First-principles data

At the DFT-LDA level, CdI2-type HfSe2 shows an elastic stiffness c44 of 14.69 GPa and an isotropic Poisson ratio (VRH) of 0.194.
According to MACE-MPA-0 (machine-learned potential), rhombohedral Sn2CdSrO6 (space group R3) has an elastic stiffness c44 of 34.38 GPa, an isotropic Poisson ratio (VRH) of 0.328, a longitudinal wave speed cL in a polycrystal of 5.324 km/s, a transverse elastic wave velocity in the polycrystal of 2.692 km/s and a Debye temperature from elastic constants of 369.6 K.
According to DFT-LDA, Be2BiI (space group P3m1) (remark: doubtful) has an elastic stiffness c44 of 14.77 GPa and an isotropic Poisson ratio (VRH) of 0.293.
According to PET-OMat-S (machine-learned potential), tetragonal PbHfSr2O6 (space group P4/mmm) has an elastic stiffness c44 of 56.35 GPa.
At the PET-OMat-S (machine-learned potential) level, trigonal Mg4SSeTe2 (space group P3m1) shows an elastic stiffness c44 of 12.24 GPa, an isotropic Poisson ratio (VRH) of 0.345, a longitudinal wave speed cL in a polycrystal of 4.204 km/s, a transverse elastic wave velocity in the polycrystal of 2.043 km/s and a Debye temperature from elastic constants of 221.2 K.
According to SevenNet-0 (machine-learned potential), trigonal AlBNSb (space group P3m1) has an elastic stiffness c44 of 32.20 GPa and an isotropic Poisson ratio (VRH) of 0.313.
At the PET-OMAD-S (machine-learned potential) level, trigonal Nb2TiN3 (space group P-3m1) shows an elastic stiffness c44 of 188.8 GPa, an isotropic Poisson ratio (VRH) of 0.297, a longitudinal wave speed cL in a polycrystal of 7.883 km/s, a transverse elastic wave velocity in the polycrystal of 4.238 km/s and a Debye temperature from elastic constants of 651.6 K.
Experimentally, Pd (Fm-3m) has a C44 of 71.73 GPa (single crystal, 300 K). At the DFT-LDA level, fcc Pd shows an elastic stiffness c44 of 79.99 GPa.